First-principles data

| compound | symmetry | system | measured | method | remark | result |
|---|---|---|---|---|---|---|
| zinc vanadium oxide Zn₃V₂O₈ | Cmce | - | band gap = 2.96 eV (powder, UV-vis absorption edge with integrating sphere) | mBEEF | - | computed widest gap in the density of states around EF 3.057 eV; computed E_gap (HOMO-LUMO) 3.057 eV |
| Pd₇MgSb₂As₂ | C2/m | neutral interstitial B atom, 48-atom supercell | - | DFT-r2SCAN | - | density of states N(E) averaged over approximately EF ± 0.4 eV 0.393 states/eV per atom |
| intermetallic Fe₄Pt₂Pd₃ | C2/m | - | - | HLE17 | - | magnetic moment 1.55 Bohr magnetons per atom |
| V₂Sr₃O₅H₂ | Immm | - | - | DFT-PBEsol | not the ground state | bulk elastic modulus 117 GPa |
| intermetallic MgSc₂Sn | P4/mmm | - | - | r2SCAN+D3(BJ) | - | density of states N(E) averaged over approximately EF ± 0.4 eV 0.892 states/eV per atom |
| strontium magnesium platinum silicide SrMg₂PtSi | I4mm | (1 0 0) slab, 4.4 Å thin film | - | r2SCAN+D3(BJ) | - | WF 2.41 eV |
| intermetallic Ca₃Y | P4/nmm | neutral Y vacancy, in the calcium-rich limit, using a cell of 32 atoms | - | SevenNet-l3i5 (machine-learned potential) | - | formation energy E_f 1.23 eV |
| GeSb₄Se₄ | P3̄m1 | - | - | r2SCAN+rVV10 | - | formation energy from the elements -0.18 eV/atom |
| ordered CaS₀.₈Se₀.₂ | C2/m | (0 1 0) slab, 4.0 Å thin film | - | HSE12s | - | computed energy band gap 3.56 eV |
| gallium oxide GaO | P4₁2₁2 | (0 0 1) slab, 13.5 Å thin film | - | vdW-DF | - | WF 5.28 eV |
| CuAu-type InCuS₂ | - | In-site Zn, site fraction 1/8 | - | DFT-HSE06 | doubtful: it includes the strain energy of another functional's geometry | substitution energy 0.58 eV |
| SnSi₂Ge₆C | Cm | - | - | mBEEF | doubtful: it includes the strain energy of another functional's geometry | ΔE_mix vs. Cm SnSi₈C and Cm SnGe₈C 7.426 meV per atom |